Calculated properties

hR24-WB3 in R-3m, V substituting for W, 25% V by r2SCAN meta-GGA → a-axis lattice constant 5.178 Å, c-axis length 9.284 Å, avg. dopant–NN distance (12 neighbors) 2.296 Å, relative change in volume per atom -1.720 %
TiMoSn intermetallic in I4/mmm by GGA-PBEsol → ΔE_f -0.2 eV per atom
Ba2SrPd intermetallic in Immm, (010) slab, 6.1 Å thick layer by r2SCAN meta-GGA → computed band-gap energy 0.0 eV
delafossite CuInO2 in R-3m by optB88-vdW+U+SOC → computed maximum gap around the Fermi energy 0.487 eV, computed E_LUMO − E_HOMO 0.487 eV
Br2I2In2Sn(110) surface in C2/m, 12.4 Å thick layer by HSEsol → computed band-gap energy 2.3 eV
AlAs2In3Sb2(11-20) surface in P3m1, 6.6 Å thick layer by HISS+SOC → computed band-gap energy 1.4 eV
V6CrOs4Ru intermetallic in Imm2 by r2SCAN meta-GGA → mean Os–neighbor distance (8 nearest neighbors) 2.590 Å
Nb2Co3Ag intermetallic in Ama2, Nb_{Ag} (q = 0) center, vs. pure elements, 36 atoms/cell by GGA-PBEsol → formation enthalpy -1.3 eV
La4Bi3Te in I4/mmm, Ge substituting for Bi (site 1 of 2), 1 in 12 by r²SCAN+rVV10 → substitutional energy 0.5 eV
Au15AgIn4 in P4/mmm, neutral Au-on-In antisite (site 1 of 2), 40-atom cell by r²SCAN+SOC → electronic DOS in a window of about ±0.4 eV centered on the Fermi energy 0.310 states/eV per atom
MgZn2-type BaNa2, W_{Na} center (site 1 of 2), 1-in-24 replacement by r2SCAN meta-GGA (remark: doubtful) → c-axis length 11.98 Å
MoSeTe3W in Pmn2_1, atomically thin sheet, number of layers: 2 by SCAN → electron band mass 0.49 m_0
Co3Si2 in P-3m1 by DFT-LDA → electronic DOS in a window of about ±0.2 eV centered on the Fermi energy 0.391 states/eV per atom
Lu2O2Se(11-20) surface in P-3m1, 3.7 Å thick layer by HSE12 → CBM depth below vacuum 2.3 eV
potassium yttrium oxide KYO2 in P6_3/mmc by r2SCAN meta-GGA → atomic volume 16 Å³/atom
NbW2MoS8 in Pm, sheet, 1 layer by r2SCAN meta-GGA → electronic DOS in a window of about ±0.2 eV centered on the Fermi energy 0.273 states/eV per atom
Y4Rh3Pt intermetallic in P4/mmm, Pd_{Pt} center, 1-in-4 replacement by PET-OMat-S (machine-learned potential) → substitutional energy 0.6 eV
alpha-MoNiO4, In_{Ni} center (site 2 of 2), 1-in-4 replacement by PBEsol+DMFT → highest long-lived on-site d-electron moment in the paramagnetic (PM) phase 1.861 μB, largest instantaneous d-electron local moment 1.909 μB
neodymium rhodium germanide NdRh2Ge2 in I4/mmm, (100) slab, 4.1 Å thick layer by PBEsol+SOC → surface energy σ 1.7 J/m2
BBaSe4Y in P2_1/m, Cl_{Se} center (site 1 of 3), 1-in-16 replacement by HSE06 hybrid DFT → a-axis lattice constant 6.554 Å, lattice parameter b 6.681 Å, c-axis length 8.611 Å, mean dopant–nearest-neighbour distance 2.744 Å, relative change in volume per atom 0.605 %
Ag3As2O8 in P-1, Li_{i} (q = 0) center, periodic cell with 26 atoms by r2SCAN meta-GGA → largest atomic shift in the host crystal 0.731 Å
Ti7WC6N2 in Pm, Hf substituting for Ti (site 1 of 7), 1 in 14 by r2SCAN meta-GGA → substitutional energy 0.3 eV
AsHg2K2Sb in P3m1 by mBEEF → computed E_LUMO − E_HOMO 0.000 eV
Ba3O9Sb2Y in P-3m1, v_{O} (q = 0) center (next to 2 Sb), vs. pure elements, 30 atoms/cell by r2SCAN meta-GGA (remark: doubtful) → formation enthalpy 3.1 eV
mercury zinc sulfide HgZn2S3 in R3m, Cu_{Zn} center (site 1 of 2), 1-in-8 replacement by WC (remark: doubtful: it includes the strain energy of another functional's geometry) → substitutional energy 1.5 eV
Au6Ag5Ge in Immm, (001) surface, 12.2 Å film by r²SCAN+SOC (remark: doubtful: the k-mesh, or the interpolation on it, may be too coarse) → electronic DOS in a window of about ±0.2 eV centered on the Fermi energy 0.252 states/eV per atom
BaIr intermetallic in P6_3/mmc, v_{Ir} (q = 0) center (site 1 of 2), periodic cell with 32 atoms by GGA-PBEsol → electronic DOS in a window of about ±0.4 eV centered on the Fermi energy 1.145 states/eV per atom
rhodium fluoride RhF3 in Fd-3m, Br_{F} center, 1-in-24 replacement by GGA-PBEsol (remark: doubtful: two programs disagree under PBEsol) → substitutional energy 1.5 eV
L12 AuCu3 in Pm-3m, Sb substituting for Au, 1 in 8 by r²SCAN+rVV10 (remark: doubtful: it includes the strain energy of another functional's geometry) → substitutional energy 0.7 eV
chromium selenide Cr7Se8 in C2/m by GGA-PBEsol → a-axis lattice constant 11.65 Å, lattice parameter b 7.374 Å, c-axis length 8.369 Å [experiment: b = 7.374 Å (diffraction, on the paper's own axes)]
calcium gallium germanide Ca3Ga2Ge2 in Immm, (010) slab, 11.1 Å thick layer by HSE06 hybrid DFT (remark: doubtful: it includes the strain energy of another functional's geometry) → surface energy σ 1.0 J/m2
Y2TaPt9 intermetallic in P4/mmm by GGA-PBEsol → electronic DOS in a window of about ±0.4 eV centered on the Fermi energy 0.370 states/eV per atom